Formula, Space group, Case, Functional, Volume [Å³ per atom], experiment
A15 PtCr3, -, (111)-plane biaxial strain: +0.75%, r²SCAN, 12, unstrained PtCr3 (Pm-3n): volume = 13.08 Å³/atom (diffraction)
ScMnS3, Pnma, -, PBEsol, 17, -
orthorhombic Ga2ZnBa, Cmcm, -, PBEsol, 23, -
tetragonal NiPb2O3F, P4/nmm, -, r2SCAN+rVV10, 14, -
orthorhombic MnNbTa, Imma, opposite spins on successive (001) layers, PBEsol, 15, -
orthorhombic SnSi2O6, C222, at 5 GPa, PBEsol, 15, -
trigonal MoLiRbO4, P31c, (0001)-plane biaxial strain: +0.5%, MACE-MPA-0+D3(BJ) (machine-learned potential), 18, -
trigonal Pd2LaCaAs2, P-3m1, -, MS-PBEl, 22, -
monoclinic Al6N2P3As, Cm, -, PET-OMat-S (machine-learned potential), 17, -
tetragonal CoNi6Si7, P4/mmm, -, PBEsol, 11, -
trigonal Mg8Mn3Hf, P3m1, -, PBEsol, 20, -
monoclinic BiYTl2S4, P2/m, -, PBEsol, 26, -